First-principles data

rhombohedral Al2TeSe (space group R3m, No. 160) / optB86b-vdW / lowest zone-center optical phonon frequency (negative if imaginary): 54.57 1/cm
monoclinic Ta2Nb4C3 (space group C2/m, No. 12), C2/m order with 39% unlike pairs / GGA-PBEsol / formation energy: -0.59 eV per atom
alpha-Si3N4 (space group P31c, No. 159), +0.8% biaxial strain in the (11-20) plane / GFN1-xTB (tight binding) / calculated Eg^dir: 5.166 eV; vs expt.: unstrained Si3N4 (P31c): optical gap 5.6 eV (powder, diffuse reflectance edge)
cubic Mn6Co16Ge7 (space group Fm-3m, No. 225) / GGA-PBE / maximum atom-resolved spin moment: 3.590 μ_B
orthorhombic BN (space group Fmm2, No. 42) / optB88-vdW / calculated energy band gap: 3.27 eV; vs expt.: BN (h-BN, P63/mmc): band gap 6.1 eV
monoclinic Ga4Al4As7Sb (space group Pm, No. 6) / GFN1-xTB (tight binding) / mean atomic volume: 23.4 Å3/atom
trigonal InGa3Se3S (space group P3m1, No. 156) / PBE+D3(BJ) / a: 3.793 angstrom / unit-cell edge length c: 15.95 angstrom / volumetric mass density: 4.956 g/cm^3 / mean distance to the closest neighbouring atom: 2.494 angstrom / shortest Ga–neighbor distance in the first coordination shell: 2.409 angstrom / maximum first-shell bond length around gallium: 2.610 angstrom
trigonal SnSi3 (space group P3m1, No. 156), on the lattice of GeSi3 / DFT-LDA / density of states N(E) averaged over approximately EF ± 0.2 eV: 0.091 states/eV per atom
cubic PtCu (space group Pm-3m, No. 221), at 12 GPa / GGA-PBE / a: 2.968 angstrom / volumetric mass density: 16.42 g/cm^3 / mean distance to the closest neighbouring atom: 2.571 angstrom / average of the 8 shortest interatomic distances from the Pt site: 2.571 angstrom; vs expt.: PtCu (rhombohedral mineral, R-3m) at ambient pressure: density 15.63 g/cm³ (calculated from X-ray cell)
TaW2 (space group Fmmm), +1.5% biaxial strain in the (001) plane, other dimensions held / EAM (force field) / energy difference ΔE with respect to the unstrained lattice: 13.63 meV/atom / mean in-plane normal stress in the tension-positive convention: 8.511 GPa
TaTiC (space group P3m1) / GGA-PBEsol / (ρλ)_c: 7.945 10⁻¹⁶ Ω m²
Ge2MoCrTe6, sheet, +2% biaxial strain in its plane / DFT-LDA / magnetic moment: 0.59 μB/atom
hexagonal NbSTe (space group P-6m2, No. 187) / r²SCAN / density of states N(E) averaged over approximately EF ± 0.2 eV: 1.144 states/eV per atom
cubic MgCdCo4O8 (space group F-43m, No. 216), +1.5% biaxial strain in the (110) plane / CHGNet 0.3.0 (machine-learned potential) / mean atomic volume: 10.6 Å3/atom
tetragonal Li2Cu4FeO4 (space group P42/nmc, No. 137) / PBE+U / magnetic moment: 0.36 μB/atom
hexagonal Ru3Rh (space group P-6m2, No. 187), -1.5% biaxial strain in the (0001) plane / r²SCAN (remark: without LO-TO splitting) / highest optical phonon frequency at Γ: 262 1/cm
rhombohedral MgZnGe2O6 (space group R3, No. 146) / rigid-ion Morse (force field) / mean atomic volume: 9.8 Å3/atom
monoclinic MnCr2S4 (space group C2/m, No. 12), +1.2% uniaxial strain along [010] / PW91+U / magnetic moment: 0.14 μB/atom; vs expt.: unstrained MnCr2S4 (spinel, Fd-3m): saturation moment per atom 0.171 μB (1.5 K, extrapolated to zero field, magnetization)
tetragonal SnP (space group I4mm, No. 107), -1% biaxial strain in the (001) plane / WC / mean atomic volume: 21.6 Å3/atom
tetragonal TiNbO4 (space group I-4m2, No. 119) / vdW-DF / density of states N(E) averaged over approximately EF ± 0.2 eV: 0.591 states/eV per atom / electron spin polarization in an energy window around EF: 74.20 % / maximum atom-resolved spin moment: 0.465 μ_B
monoclinic Rb2SrPbBr6 (space group P21/c, No. 14) / PBE+D3(BJ) / calculated Eg^dir: 2.653 eV
hexagonal AgGaS2 (space group P-6m2, No. 187) / r2SCAN+rVV10 / calculated energy band gap: 0.00 eV; vs expt.: AgGaS2 (chalcopyrite, I-42d): band gap 2.55 eV
hexagonal Co2PI (space group P-6m2, No. 187), at 10 GPa / GGA-PBEsol / calculated energy band gap: 0.00 eV
tetragonal BaFe2HfO6 (space group P4/mmm, No. 123) / GGA-PBEsol / mean atomic volume: 10.5 Å3/atom